## Co2FeGa in Fm-3m, cubic, +0.8% biaxial strain in the (001) plane
PET-OMat-S (machine-learned potential) results
ΔE vs. the undeformed cell: 0.978 meV per atom
avg. in-plane stress (+ = tension): 1.687 GPa

## Co10Ta5V in Immm, orthorhombic, +3% biaxial strain in the (001) plane
DFT-PBEsol results
remark: doubtful
ΔE vs. the undeformed cell: 22.49 meV per atom

## Zr3Ir2PdGaAl2 in Amm2
DFT-PBEsol results
formation energy: -0.89 eV atom⁻¹

## AuCuGe2Sr in I-4m2, tetragonal
LAK results
density of electronic states g(E) within roughly 0.2 eV on either side of the Fermi level: 0.299 states/eV per atom

## AsMnOSi in Pmma, orthorhombic
DFT-HSE06 results
remark: not the ground state
total magnetic moment per atom: 1.11 μB per atom

## Ca2CrO3I in P4/nmm
DFT (LDA) results
formation energy: -2.61 eV atom⁻¹

## C20H17N3O3 in P1, triclinic, at 0.5 GPa
rVV10 results
remark: doubtful
conduction-band effective mass: 4.31 m0

## CGaNbTi in P-6m2, hexagonal
TM results
density of electronic states g(E) within roughly 0.2 eV on either side of the Fermi level: 0.299 states/eV per atom

## ordered In0.2Al0.8As0.2Sb0.8 in Imm2, orthorhombic
PET-OMAD-S (machine-learned potential) results
isotropic shear modulus μ (Hill approximation): 27.05 GPa
Hill-averaged Young's modulus: 68.90 GPa
ν (Hill average): 0.274
theoretical Vickers hardness (H_v, empirical model): 4.084 GPa
aggregate compressional wave velocity V_P: 4.380 km/s
transverse acoustic velocity v_T in polycrystalline form: 2.445 km/s

## Cu2GaBSe4 in Ama2
PET-OMat-S (machine-learned potential) results
frequency of the lowest Γ-point optical mode (negative values denote imaginary frequencies): 48.06 1/cm

## AgAuGa2Se4 in C2, monoclinic
DFT-r2SCAN results
volume: 24.7 Å³/atom

## IrNi3Pt4 in I4/mmm, tetragonal
DFT-PBEsol results
C13: 212.3 GPa
C33: 356.0 GPa
C44: 141.5 GPa
maximum spin magnetic moment on a single atom: 0.496 μB
ν (Hill average): 0.317
aggregate compressional wave velocity V_P: 4.825 km/s

## rock salt mercuric selenide, started as I4/mmm
DFT-r2SCAN results
density of electronic states g(E) within roughly 0.2 eV on either side of the Fermi level: 0.506 states/eV per atom
mean Fermi speed: 6.012 10⁵ m/s
E − E_rocksalt: 0.00 meV per atom

## As4BeGe2Mg in I-42m, tetragonal
PET-MAD-S 1.6 (machine-learned potential) results
frequency of the lowest Γ-point optical mode (negative values denote imaginary frequencies): 87.29 1/cm

## CoNi3 in P-6m2, hexagonal, +1% biaxial strain in the (0001) plane
DFT-r2SCAN results
density of electronic states g(E) within roughly 0.2 eV on either side of the Fermi level: 1.191 states/eV per atom
mean Fermi speed: 2.958 10⁵ m/s
spin polarization near E_F: -76.27 %
maximum spin magnetic moment on a single atom: 2.002 μB
ΔE vs. the undeformed cell: 3.129 meV per atom
avg. in-plane stress (+ = tension): 4.512 GPa
experiment: unstrained CoNi3 (alloy, Fm-3m): ordered moment 1.9 μB (for Co, neutron diffuse scattering)

## Al3Ga3S6Se2Te in Cm, monoclinic
DFT (LDA) results
conduction-band effective mass: 0.22 m0

## BiNbO4 in I41/amd
DFT-r2SCAN results
computed electronic band gap: 3.22 eV
experiment: BiNbO4 (phase not stated): band gap 3.5 eV

## AlMnPb in P4/nmm, tetragonal
DFT-r2SCAN results
total magnetic moment per atom: 0.94 μB per atom

## ordered Ga0.2Al0.8P0.4As0.6 in I-4m2, tetragonal
SG4 results
frequency of the lowest Γ-point optical mode (negative values denote imaginary frequencies): 69.66 1/cm

## orthorhombic calcium titanium oxide in Pnma, orthorhombic
rigid-ion Morse (force field) results
isotropic shear modulus μ (Hill approximation): 101.9 GPa
Hill-averaged Young's modulus: 257.9 GPa
ν (Hill average): 0.265
aggregate compressional wave velocity V_P: 8.911 km/s
transverse acoustic velocity v_T in polycrystalline form: 5.036 km/s
elastic Debye temperature θ_D: 744.5 K
experiment: shear modulus 104 GPa (perovskite, isotropic aggregate), Poisson's ratio 0.25 (perovskite), longitudinal speed of sound 8.84 km/s (perovskite, isotropic aggregate), transverse speed of sound 5.07 km/s (orthorhombic, polycrystal), Debye temperature 750 K (perovskite, from elastic constants, from room-temperature mean sound velocity)

## CaLaAuSSe2 in Cmcm, at 8 GPa
DFT-r2SCAN results
volume: 22.3 Å³/atom

## AgSbS2 (silver antimony disulfide) in Pma2, orthorhombic
rev-vdW-DF2 results
remark: doubtful
real part of the complex refractive index at 589 nm: 2.770

## VP (vanadium monophosphide) in I4_1md, tetragonal
optB86b-vdW results
volume: 13.2 Å³/atom
experiment: VP (P63/mmc): volume 13.62 Å³/atom (diffraction)

## MoN4Na2Si in I-4, tetragonal, +4.5% biaxial strain in the (001) plane
PET-OMAD-S+D3(BJ) (machine-learned potential) results
volume: 13.6 Å³/atom

## Co2GaSc3 in P4/mmm, tetragonal, spins alternating (100) planes
DFT-r2SCAN results
remark: doubtful: it includes the strain energy of another functional's geometry
ΔE vs. the FM-initialized calculation: 82.69 meV per Co atom

## CsLaO6Sn2 in P4/mmm, tetragonal, -1.5% uniaxial strain along [001]
DFT-PBEsol results
remark: doubtful
directionally averaged hole effective mass (harmonic mean): 1.885 m0

## UAs2 in Pnma, +2.4% biaxial strain in the (100) plane
SevenNet-0 (machine-learned potential) results
volume: 21.6 Å³/atom
experiment: unstrained UAs2 (P4/nmm): volume 21.15 Å³/atom (diffraction)

## Cs2PbS4Zn2 in C2/m, monoclinic, +1.6% biaxial strain in the (001) plane, other dimensions held
DFT-r2SCAN results
average nearest-neighbour interatomic distance: 2.672 angstrom
shortest center-to-vertex distance in the Pb coordination polyhedron: 2.967 angstrom
d_max from Pb to its first coordination shell: 3.133 angstrom

## C10H6Cl2AuI4N2 in P-1, triclinic, -3% biaxial strain in the (001) plane
r²SCAN+D3(BJ) results
a-axis lattice constant: 6.512 angstrom
b: 8.330 angstrom
unit-cell parameter c: 9.077 angstrom
crystallographic density D_x: 3.531 g cm⁻³
average nearest-neighbour interatomic distance: 1.466 angstrom
shortest center-to-vertex distance in the H coordination polyhedron: 1.080 angstrom

## MnPtCu2 in P4/mmm
DFT (LDA) results
M_orb for the most magnetic atomic species: 0.020 μB

## Tl2SnCl6 in Fm-3m
DFT-PBEsol results
remark: doubtful
directionally averaged hole effective mass (harmonic mean): 1.441 m0

## CrF6K in R-3, rhombohedral, spins up-up-down
HISS results
remark: doubtful
computed electronic band gap: 4.07 eV